First-principles data

formula  symmetry  system  method  remark  result  expt.
BaNiF<sub>6</sub>  R-3m  +2% uniaxial strain along [1-100], other dimensions held  r²SCAN0  -  calculated bandgap 4.94 eV  -
Rb<sub>2</sub>CrH<sub>5</sub>  P4/mmm  -  HISS  not the ground state  bulk modulus B 21 GPa  -
Sr<sub>2</sub>Sc<sub>3</sub>InO<sub>8</sub>  Cm  -  r²SCAN+D3(BJ)-ATM  doubtful: it includes the strain energy of another functional's geometry  E<sub>f</sub> -3.31 eV/atom  -
Zn<sub>2</sub>AlBiO<sub>6</sub>  R3  -1% biaxial strain in the (11-20) plane  PET-OMat-S (machine-learned potential)  -  strain energy 1.674 meV atom⁻¹; average in-plane stress (tensile positive) -2.408 GPa  -
SiBiSe<sub>3</sub>  R-3  -  BEEF-vdW  -  wavenumber of the lowest-lying optical phonon at the Brillouin zone centre (negative if imaginary) 30.04 1/cm  -
M-type LuTaO<sub>4</sub>  C2/c  -1.6% biaxial strain in the (001) plane  r²SCAN+SOC  -  mean atomic volume 11.6 Å³ per atom  unstrained LuTaO4 (P2/c): volume = 11.92 Å³/atom (diffraction)
Ag<sub>3</sub>NiIn<sub>2</sub>  Pm  -  HSE06 hybrid DFT  doubtful: it relaxed to a cell whose proportions differ from the given one's by over 8%  near-Fermi-level density of states (DOS, window half-width ≈ 0.4 eV) 0.286 states/eV per atom  -
Rb2MoOBr5  I4mm  on the lattice of Cs2MoOBr5  HSE06 hybrid DFT  without LO-TO splitting  top zone-centre optical mode 1023 1/cm  -
Ni<sub>2</sub>PdO<sub>4</sub>  Cmmm  -  r2SCAN meta-GGA  not the ground state  mean atomic volume 10.7 Å³ per atom  -
ScAuS<sub>2</sub>  P3m1  -  r²SCAN+D3(BJ)-ATM  -  calculated lowest direct bandgap 1.552 eV  -
Ga<sub>4</sub>BP<sub>5</sub>  I-4m2  -  PET-OMat-S+D3(BJ) (machine-learned potential)  -  E<sub>f</sub> -0.28 eV/atom  -
MgRhPdGa  F-43m  -  PET-OMAD-S (machine-learned potential)  without LO-TO splitting  top zone-centre optical mode 309 1/cm  -